First-principles data

trigonal Se [P3121] / r2SCAN and r2SCAN+rVV10 / no 2.990 / index of refraction for c-polarized light 3.765 [lab value: refractive index = 2.5 (hexagonal, in the basal plane, absorption-edge study), refractive index = 3.46 (single crystal, at 3390 nm, along c)]
BaAg2GeSe2S2 [C2] / DFT-r2SCAN / refractive index for light polarized at θ = 50° from z and φ = 0° from x 2.434 / refractive index for polarisation parallel to the b-axis 2.583 / index of refraction for c-polarized light 2.658
LiInSe2 [Pna2_1] / r2SCAN and r2SCAN+rVV10 / refractive index na (E ∥ a) 2.310 / refractive index for polarisation parallel to the b-axis 2.278 / index of refraction for c-polarized light 2.321 [lab value: refractive index = 2.6035 (single crystal, at 500 nm, greatest principal value, as-grown crystal, n_Z), refractive index = 2.4118 (single crystal, at 600 nm, least principal value, as-grown crystal, n_X)]
Pb3ZrTi2O9 [Cm] / DFT-r2SCAN / refractive index for light polarized at θ = 76° from z and φ = 180° from x 2.394 / refractive index for light polarized at θ = 14° from z and φ = 0° from x 2.465 / refractive index for polarisation parallel to the b-axis 2.465
Cu2MoSe4 [I-42m] / DFT-r2SCAN / no 2.994 / index of refraction for c-polarized light 2.596
Ag2MgSiS4 [I-4] / DFT-r2SCAN / no 2.316 / index of refraction for c-polarized light 2.239
RhTaO4 [I4_1md] / DFT-r2SCAN / no 2.726 / index of refraction for c-polarized light 2.805
K2Zn2Si8O19 [C2] / DFT-r2SCAN / refractive index for light polarized at θ = 58° from z and φ = 0° from x 1.570 / refractive index for polarisation parallel to the b-axis 1.571 / refractive index for light polarized at θ = 32° from z and φ = 180° from x 1.580
Ba2MoO5 [P1] / DFT-r2SCAN / refractive index for light polarized at θ = 90° from z and φ = −99° from x 1.795 / refractive index for light polarized at θ = 89° from z and φ = 171° from x 1.818 / refractive index for light polarized at θ = 1° from z and φ = −4° from x 1.857
C5H9N2O8Y [C222_1] / DFT-r2SCAN / refractive index na (E ∥ a) 1.574 / refractive index for polarisation parallel to the b-axis 1.611 / index of refraction for c-polarized light 1.537
ZnTeO4 [Pnc2] / DFT-r2SCAN / refractive index na (E ∥ a) 2.086 / refractive index for polarisation parallel to the b-axis 2.140 / index of refraction for c-polarized light 2.151
SrBr2·6H2O [P321] / DFT-r2SCAN / no 1.598 / index of refraction for c-polarized light 1.551 [lab value: refractive index = 1.557 (single crystal, at 589 nm, in the basal plane), refractive index = 1.535 (single crystal, at 589 nm, along c)]
Cu3POSe3 [Cm] / DFT-r2SCAN / refractive index for light polarized at θ = 66° from z and φ = 180° from x 2.796 / refractive index for light polarized at θ = 24° from z and φ = 0° from x 2.927 / refractive index for polarisation parallel to the b-axis 3.259
AgZn2AlO4 [I-42m] / DFT-r2SCAN / no 2.054 / index of refraction for c-polarized light 2.015
SrGa2Te4 [I422] / r2SCAN and r2SCAN+rVV10 / no 2.729 / index of refraction for c-polarized light 3.208
ZrS2 [P6_3mc] / DFT-r2SCAN / no 3.070 / index of refraction for c-polarized light 2.178 [lab value: ZrS2 (P-3m1): refractive index = 3.14 (in the basal plane), refractive index = 1.74 (along c)]
BiCu2AlSe4 [I-42m] / DFT-r2SCAN / no 3.212 / index of refraction for c-polarized light 2.924
Zn2Al2S5 [P2_1] / DFT-r2SCAN / refractive index for light polarized at θ = 31° from z and φ = 180° from x 2.192 / refractive index for light polarized at θ = 59° from z and φ = 0° from x 2.194 / refractive index for polarisation parallel to the b-axis 2.212
Hf3O3N2 [Cm] / DFT-r2SCAN / refractive index for light polarized at θ = 55° from z and φ = 0° from x 2.200 / refractive index for light polarized at θ = 35° from z and φ = 180° from x 2.261 / refractive index for polarisation parallel to the b-axis 2.262
Zn2GaSbO6 [R3] / DFT-r2SCAN / no 2.074 / index of refraction for c-polarized light 2.042
In2S3 [Cm] / r2SCAN and r2SCAN+rVV10 / refractive index for light polarized at θ = 1° from z and φ = 180° from x 2.467 / refractive index na (E ∥ a) 2.675 / refractive index for polarisation parallel to the b-axis 2.704 [lab value: In2S3 (γ, P-3m1): refractive index = 3.06 (300 K, As-doped)]
MoTe2 [P-6m2] / DFT-r2SCAN / no 4.325 / index of refraction for c-polarized light 2.850 [lab value: MoTe2 (2H, P63/mmc): refractive index = 4.84 (at 1550 nm, in the basal plane, spectroscopic ellipsometry), refractive index = 3.3 (at 1550 nm, along c, spectroscopic ellipsometry)]
MgCdSe2 [R3m] / DFT-r2SCAN / no 2.288 / index of refraction for c-polarized light 2.271
La2Cu2O2SeS [P4mm] / DFT-r2SCAN / no 2.690 / index of refraction for c-polarized light 2.489
La3AsS6 [Cmc2_1] / DFT-r2SCAN / refractive index na (E ∥ a) 2.459 / refractive index for polarisation parallel to the b-axis 2.468 / index of refraction for c-polarized light 2.498
CaAgRhF6 [P4_2nm] / DFT-r2SCAN / no 1.694 / index of refraction for c-polarized light 1.696
Si2Se3S [Cm] / DFT-r2SCAN / refractive index for light polarized at θ = 8° from z and φ = 180° from x 1.944 / refractive index for light polarized at θ = 82° from z and φ = 0° from x 2.046 / refractive index for polarisation parallel to the b-axis 2.383
Cs4Sb2O5 [Cm] / DFT-r2SCAN / refractive index for light polarized at θ = 67° from z and φ = 180° from x 1.765 / refractive index for polarisation parallel to the b-axis 1.793 / refractive index for light polarized at θ = 23° from z and φ = 0° from x 1.824
bulk Janus 3R-MoSeS / DFT-r2SCAN / no 3.949 / index of refraction for c-polarized light 2.547
CdSiAsP [Cc] / DFT-r2SCAN / refractive index for light polarized at θ = 17° from z and φ = 180° from x 3.201 / refractive index for polarisation parallel to the b-axis 3.246 / refractive index for light polarized at θ = 73° from z and φ = 0° from x 3.250
SrMg2BiSb [P3m1] / r2SCAN and r2SCAN+rVV10 / no 3.048 / index of refraction for c-polarized light 3.047
CuGa5S8 [C2] / DFT-r2SCAN / refractive index for light polarized at θ = 7° from z and φ = 180° from x 2.471 / refractive index for polarisation parallel to the b-axis 2.485 / refractive index for light polarized at θ = 83° from z and φ = 0° from x 2.486